Calculated properties

| Crystal | Symmetry | Case | experimental value | Method | Remark | Result |
|---|---|---|---|---|---|---|
| tetragonal BeGaAlSe4 | I-4 | - | - | r2SCAN+D3(BJ) | - | calculated maximum bandgap in the neighbourhood of the Fermi energy 2.325 eV; calculated gap between the highest occupied and lowest unoccupied levels 2.325 eV |
| monoclinic YInGeS4 | P21 | - | - | HSE06 | - | calculated maximum bandgap in the neighbourhood of the Fermi energy 1.993 eV; calculated gap between the highest occupied and lowest unoccupied levels 1.993 eV |
| triclinic Cd5ZnS2Te4 | P1 | - | - | PBEsol | - | calculated maximum bandgap in the neighbourhood of the Fermi energy 0.466 eV; calculated gap between the highest occupied and lowest unoccupied levels 0.466 eV |
| orthorhombic Zn2SnO4 | Cmmm | - | - | HSE06 | - | calculated maximum bandgap in the neighbourhood of the Fermi energy 2.438 eV; calculated gap between the highest occupied and lowest unoccupied levels 2.438 eV |
| kesterite Cu2ZnSnSe4 | I-4 | Li substituting for Sn, 1 in 5 | undoped Cu2ZnSnSe4 (I-4): band gap 1.0 eV | r2SCAN | - | calculated maximum bandgap in the neighbourhood of the Fermi energy 0.238 eV; calculated gap between the highest occupied and lowest unoccupied levels 0.000 eV |
| rock-salt SrS | - | neutral interstitial H atom (H(i)), 32-atom simulation cell | undoped SrS (Fm-3m): band gap 4.1 eV (298 K) | HSE06 | doubtful | calculated maximum bandgap in the neighbourhood of the Fermi energy 1.713 eV |
| Li2CdSiO4 | Pmn21 | In substituting for Si, 1 in 4 | - | r2SCAN | - | calculated maximum bandgap in the neighbourhood of the Fermi energy 2.792 eV; calculated gap between the highest occupied and lowest unoccupied levels 0.109 eV |
| triclinic CuInBrI3 | P1 | Al substitutional on In (Al(In)), 1 out of 5 | - | HISS | - | calculated maximum bandgap in the neighbourhood of the Fermi energy 3.155 eV; calculated gap between the highest occupied and lowest unoccupied levels 3.155 eV |
| orthorhombic In7GaP8 | Fmm2 | Pb substitutional on In (Pb(In)) (site 1 of 3), 1 out of 14 | - | TASK | - | calculated maximum bandgap in the neighbourhood of the Fermi energy 0.712 eV; calculated gap between the highest occupied and lowest unoccupied levels 0.000 eV |
| SiBiTe3 | - | Ge substituting for Bi in a sheet, 1 in 6 | - | HSE06 | - | calculated maximum bandgap in the neighbourhood of the Fermi energy 1.340 eV; net magnetic moment of the simulation cell (spin only) 1 Bohr magnetons; largest single-site spin moment (m_max) 0.120 Bohr magnetons |
| CdAl4As4Se | R3m | S substituting for As (site 1 of 4), 1 in 16 | - | vdW-DF-cx | - | calculated maximum bandgap in the neighbourhood of the Fermi energy 1.212 eV; calculated gap between the highest occupied and lowest unoccupied levels 0.000 eV |
| PbSnS2 | R3m | Br substituting for S (6-fold site), 1 in 14 | undoped PbSnS2 (Pnma): optical gap 1.05 eV | HSE06 | - | calculated maximum bandgap in the neighbourhood of the Fermi energy 0.503 eV; calculated gap between the highest occupied and lowest unoccupied levels 0.000 eV |
| triclinic NbSe2ICl | P-1 | Br substitutional on Cl (Br(Cl)), 1 out of 6 | - | DD-r2SCANH | - | calculated maximum bandgap in the neighbourhood of the Fermi energy 2.113 eV; calculated gap between the highest occupied and lowest unoccupied levels 2.113 eV |
| triclinic CaTl2Br4 | P-1 | neutral interstitial H atom (H(i)), 35-atom simulation cell | - | r2SCAN | doubtful: the moment doesn't fit the electron count, so bands are partly filled on this k-mesh | calculated maximum bandgap in the neighbourhood of the Fermi energy 3.464 eV; calculated gap between the highest occupied and lowest unoccupied levels 0.000 eV |
| orthorhombic InS | Pnnm | Ni substitutional on S (Ni(S)), 1 out of 16 | undoped InS (β, orthorhombic, Pnnm): band gap 2.07 eV (indirect) | DD-RSH-CAM | - | calculated maximum bandgap in the neighbourhood of the Fermi energy 2.089 eV; calculated gap between the highest occupied and lowest unoccupied levels 2.089 eV |
| WSTe | - | neutral Te vacancy (V(Te)) in a sheet, 48-atom simulation cell | - | PBEsol | - | calculated maximum bandgap in the neighbourhood of the Fermi energy 0.926 eV; calculated gap between the highest occupied and lowest unoccupied levels 0.926 eV |